Simulation summary

We ran optB88-vdW on cubic ScF₃ and found that its elastic constant C33 is 246 GPa, its elastic constant C44 is 18.4 GPa and its elastic constant C66 is 18.4 GPa.
We ran B3LYP on Ni₂MnIn (Fm-3m) and found that its spin moment of Ni is 0.56 μB and its spin moment of Mn is 4.11 μB. In the lab, it shows an ordered moment of 0.34 μB (for Ni, 15 K, XMCD) and an ordered moment of 3.7 μB (for Mn, 15 K, XMCD).
When YbAs (Fm-3m) is calculated with vdW-DF3-opt2, the energy of formation is -1.2 eV per atom. As measured, it has a formation enthalpy of -61.8 kcal/mol (NaCl structure).
We ran vdW-DF2 on MgAl₂O₄ spinel and found that its isotropic shear modulus is 100 GPa, its isotropic Young's modulus is 252 GPa, its isotropic Poisson's ratio is 0.258, its elastic constant C11 is 251 GPa, its elastic constant C12 is 134 GPa and its elastic constant C13 is 134 GPa. Experiment gives it a shear modulus of 106 GPa (294 K, impulse excitation of vibration), a Young's modulus of 240 GPa (spinel, ceramic, sintered, about 5% porosity), a Poisson's ratio of 0.26 (spinel, polycrystal, 293 K), a C11 of 282.9 GPa (spinel, single crystal, 298 K, adiabatic, synthetic crystal, ultrasonic pulse-echo-overlap) and a C12 of 155 GPa (single crystal).
When B2 YAu (Pm-3m) is calculated with MACE-MPA-0 (a learned potential that was trained on PBE), at its own relaxed structure and not DFT's, the volume is 23 Å³ per atom. In the lab, it shows a volume of 22.54 Å³/atom (diffraction).
We ran PBE0 on Y₃Fe₅O₁₂ (Ia-3d) and found that its calculated band gap is 4.0 eV. When Y3Fe5O12 (Ia-3d) is measured, the band gap is 2.8 eV.
When CaF2 (Fm-3m) is calculated with revPBE (remark: of the electrons alone, at long wavelengths), the refractive index is 1.49 and the birefringence is 0.000. In the lab, it shows a refractive index of 1.434 (fluorite, visible light). In the lab, CaF2 (Fm-3m) shows a size of the birefringence of 0.0025 (evaporated film, from columnar microstructure, optic axis normal to film).
When α-BeH2 (Ibam) is calculated with r2SCAN+D4, the volume is 8 Å³ per atom. Experiment gives BeH2 (Ibam) a volume of 8.09 Å³/atom (diffraction).
When δ′-LiAl₃ (Pm-3m) is calculated with optB86b-vdW, the lattice constant a is 4.019 Å. In the lab, it shows a = 4.01 Å (δ' (L1_2), precipitate in Al-Li alloys).
We ran r²SCAN on KTA (KTiO(AsO₄)) and found that its volume is 15 Å³ per atom. Experimentally, KTiO(AsO4) (Pna21) has a volume of 14.56 Å³/atom (diffraction).
We ran RPBE on NaCl-type NaBr and found that its isotropic shear modulus is 9.71 GPa, its isotropic Young's modulus is 24.3 GPa, its isotropic Poisson's ratio is 0.249, its elastic constant C11 is 29.6 GPa, its elastic constant C12 is 9.4 GPa and its elastic constant C13 is 9.4 GPa. When NaBr (Fm-3m) is measured, the shear modulus is 11.41 GPa (rock salt, 300 K, Hill average of single-crystal constants, ultrasonic pulse), the Young's modulus is 29 GPa, the Poisson's ratio is 0.254 (rock salt, 300 K, Hill average of single-crystal elastic constants, ultrasonic pulse), the C11 is 38.7 GPa (rock-salt, single crystal, 293 K) and the C12 is 9.7 GPa (rock-salt, single crystal, 293 K).
When alpha-Bi₂O₃ is calculated with MS2, the energy of formation is -1.2 eV per atom. As measured, it has a formation enthalpy of -573.9 kJ/mol.
When FeOCl (Pmmn) is calculated with vdW-DF2, the volume is 17 Å³ per atom. In the lab, FeOCl (Pmmn) shows a volume of 16.47 Å³/atom (diffraction).
When KNbO₃ (Pm-3m) is calculated with HSE06+D3, the calculated least direct gap is 3.62 eV.
When L21 Rh₂CuSn is calculated with rVV10, the lattice constant a is 6.264 Å. In the lab, it shows a = 6.146 Å (L21 Heusler, powder, 298 K).
When beta-Ag₂Te is calculated with r2SCAN+rVV10, the cohesive energy is 3.03 eV per atom. Experiment gives Ag2Te (P21/c) a cohesive energy of 2.82 eV per atom (heats of formation).